First-principles data

Task: estimate the DFT (PBEsol) result for Rb3CuO2 [P2_1/c].
Answer: volume per atom 23 A^3/atom
Measurements on it find a volume of 23.79 Å³/atom (diffraction).

Task: estimate the DFT (PBE) result for MgCdSn2O6 [Pmn2_1] (remark: doubtful).
Answer: hole effective mass (harmonic mean over directions) 1.948 m_e

Task: estimate the DFT (PBE) result for Ti2GeO6 [C2].
Answer: bulk modulus K 13 GPa

Q: What does GFN1-xTB (tight binding) give for Mo4SSe7 [Cm] (+2.4% biaxial strain in the (100) plane, other dimensions held) (remark: doubtful: it relaxed to a cell whose proportions differ from the given one's by over 8%)?
A: The CBM effective mass is 0.93 m_e.

Task: estimate the DFT (PBEsol) result for NbMoN2 [Pmm2].
Answer: density 8.775 g cm⁻³, mean nearest-neighbour distance 2.188 Å, lattice parameter a 2.836 Å, b lattice parameter 2.890 Å, unit-cell edge length c 5.009 Å and ⟨d⟩ from the Nb site to its 6 NNs 2.194 Å

Task: estimate the optB88-vdW result for Ag3Na5O4 [I4/mmm].
Answer: CBM effective mass 0.67 m_e

Task: estimate the HSE06+D4 result for In2GaAlO6 [Cm] ((001) biaxial strain, ε = +2%).
Answer: calculated VBM–CBM gap 2.8 eV

Q: What does rev-vdW-DF2 give for V2WMoTe8 [Pmm2] ((010) biaxial strain, ε = +1.5%)?
A: The mean in-plane stress (negative in compression) is 1.998 GPa.

Task: estimate the PBE+D3(BJ) result for Ga4TeSeS2 [P3m1].
Answer: bulk modulus K 31 GPa

Task: estimate the PET-OMat-S (machine-learned potential) result for Pt3Cd3Ga2 [Pm].
Answer: wavenumber of the lowest-lying optical phonon at the Brillouin zone centre (negative if imaginary) 32.79 1/cm

Task: estimate the WC result for zinc metasilicate [R32].
Answer: CBM effective mass 0.31 m_e

Task: estimate the DFT (PBEsol) result for Fe2Co3Ag3 [P4mm].
Answer: N(E) within ~0.2 eV of E_F 0.776 states/eV per atom and maximum local spin moment 2.829 μ_B

Task: estimate the DFT-LDA result for a two-dimensional structure of WReS3Se (remark: doubtful).
Answer: work function φ 4.3 eV

Task: estimate the PBE+D3 result for 3C-silicon carbide [F-43m] ((001) biaxial strain, ε = -3%) (remark: without LO-TO splitting).
Answer: highest phonon wavenumber at q = 0 (without LO–TO splitting) 827 1/cm
In the lab, unstrained SiC (3C (zinc blende), F-43m) shows a highest zone-centre phonon of 797.5 cm⁻¹ (292 K, FTIR reflectance).

Q: What does r2SCAN meta-GGA give for Mg3ZnO4 [P4/mmm] (20 GPa) (remark: without LO-TO splitting)?
A: The highest phonon wavenumber at q = 0 (without LO–TO splitting) is 680 1/cm.

Task: estimate the revPBE result for MgCd2O3 [P-3m1] ((0001) biaxial strain, ε = +2%).
Answer: calculated VBM–CBM gap 0.5 eV